| Compound | Symmetry | Case | Functional | Remark | Calculated VBM–CBM gap [eV] | experimental value |
|---|---|---|---|---|---|---|
| Os$_{2}$AlInO$_{8}$ | P-1, triclinic | - | DFT-PBEsol | - | 0.00 | - |
| HfZr$_{2}$Ti$_{2}$N$_{5}$ (110) surface | I4mm, tetragonal | 4.4 Å thin film | hybrid DFT (HSE06) | - | 0.00 | - |
| Pd$_{2}$Ge$_{2}$S$_{4}$TeSe | Cm, monoclinic | - | DSH | - | 2.04 | - |
| Zr$_{4}$AuGe (101) surface | P4/mcc, tetragonal | 4.2 Å thin film | DFT-PBEsol | - | 0.00 | - |
| Mg$_{2}$CuNiGe$_{2}$ | - | slab cut parallel to the (010) plane, approximately 12 Å in thickness, {001}-oriented with respect to the parent tetragonal axes | DFT (r2SCAN) | - | 0.00 | - |
| In$_{3}$P$_{2}$As (100) surface | Pmn2$_{1}$, orthorhombic | 8.4 Å thin film | hybrid DFT (HSE06) | - | 1.79 | - |
| ordered Ta$_{0.5}$Nb$_{0.5}$Zn$_{3}$ | P4/mmm, tetragonal | - | HSEsol | - | 0.00 | - |
| MgY2F8 | C2/m | (110) surface, 11.0 Å film | HISS | - | 9.23 | - |
| LaY3LuP5 | Cm, monoclinic | - | DFT-PBEsol | - | 0.00 | - |
| tellurium disulfide (TeS$_{2}$) | C2, monoclinic | ultrathin sheet, 4 ML | r²SCAN+D4 | - | 1.75 | - |
| PdAg8 | I4/mmm | - | optB86b-vdW | - | 0.00 | - |
| Ba4CuZn | P4/mmm | (110) surface, 11.3 Å film | mBEEF | - | 0.00 | - |
| Ca$_{3}$Hg$_{2}$As$_{2}$P$_{2}$ | Cm, monoclinic | - | rev-vdW-DF2 | - | 0.00 | - |
| orthorhombic iridium monosilicide | - | - | hybrid DFT (HSE06) | - | 0.00 | - |
| vanadium(IV) oxide (VO$_{2}$) | C2/m, monoclinic | - | HISS | doubtful | 1.76 | VO2 (phase not stated): band gap 0.61 eV (semiconducting phase, from analysis of transport data, electrical measurements) |
| Sr$_{3}$Mg$_{2}$Al$_{4}$ | C2/m, monoclinic | - | optB88-vdW | - | 0.00 | - |
| InGa$_{3}$Te$_{2}$Se$_{2}$ | P1, triclinic | - | B3LYP | - | 1.35 | - |
| Au6In3Sb2 | P21/c | (010) surface, 11.3 Å film | r²SCAN+D3(BJ)-ATM | - | 0.00 | - |
| Ag$_{3}$SeF$_{2}$ | Immm, orthorhombic | - | HSE03+SOC | - | 0.00 | - |
| ordered In$_{0.75}$Ga$_{0.25}$As | Pm-3m, cubic | - | hybrid DFT (HSE06) | - | 0.00 | In0.75Ga0.25As (alloy, F-43m): band gap 0.57 eV (13 K, photoluminescence) |
| Ni$_{4}$Si | I4/m, tetragonal | - | r²SCAN+rVV10 | - | 0.00 | - |
| Sr$_{6}$Pt$_{2}$Au | P-31m, trigonal | - | hybrid DFT (HSE06) | - | 0.00 | - |
| Ti$_{2}$N$_{2}$O (010) surface | Cmc2$_{1}$, orthorhombic | 6.0 Å thin film | DFT (r2SCAN) | - | 2.53 | - |
| MgGe$_{2}$I$_{6}$ | C2/m, monoclinic | - | DFT (LDA) | - | 2.15 | - |
| Ca$_{2}$MnI$_{6}$ | P-31m, trigonal | - | HSEsol | - | 3.96 | - |
| Ag2CdGeSe2Te2 | Fmm2 | (110) surface, 15.3 Å film | HISS+SOC | - | 1.76 | - |
| Sc$_{4}$Ni$_{8}$Pt$_{8}$ZnAu$_{3}$ | Fmm2, orthorhombic | - | DFT (r2SCAN) | - | 0.00 | - |
| MoAl$_{5}$ | R32, rhombohedral | - | PBEsol+DMFT | - | 0.00 | - |
| Mg$_{2}$Au$_{2}$Ag (100) surface | P4/mbm, tetragonal | 11.2 Å thin film | HISS | - | 0.00 | - |
| Pb2FeTaO6 | I4/m | (100) surface, 5.6 Å film | hybrid DFT (HSE06) | not the ground state | 3.35 | - |
| Cu$_{2}$InAlTe$_{4}$ (100) surface | I-42m, tetragonal | 9.1 Å thin film | HISS | - | 1.46 | - |
| RuRh3 | - | (100) film, about 8 Å thick, with Co for the outermost Ru | hybrid DFT (HSE06) | - | 0.00 | - |